First-principles data

Formula, Space group, System, Functional, Calculated Eg [eV], measured
hexagonal V3Sn, #194, on the lattice of Mn3Sn, DFT (PBEsol), 0.00, "unstrained V3Sn (Pm-3n): band gap = 0 eV (a metal, no gap)"
cubic Ca3PCl3, #221, on the lattice of Ca3AsCl3, HSE06@PBE, 2.95, -
tetragonal CsPb2Cl5, -, at 3 GPa, PBE0, 5.36, "CsPb2Cl5 (I4/mcm): optical gap = 4.27 eV (from a direct Tauc plot, at an unstated temperature, by optical absorption, on a thin single-crystal plate)"
ZnTe, F-43m, -3% biaxial strain in the (110) plane, PBE0@PBE, 2.62, "unstrained ZnTe (zincblende, F-43m): band gap = 2.28 eV (300 K)"
rhombohedral SnGe2N4, #160, -, DFT (PBE), 0.75, -
trigonal SbBN2, #164, on the lattice of AlBN2, DFT (PBE), 0.51, -
monoclinic LaScBr4Cl2, #6, -, DFT (LDA), 2.22, -
monoclinic Ta2As3P, #8, +2% uniaxial strain along [001], DFT (PBEsol), 0.00, -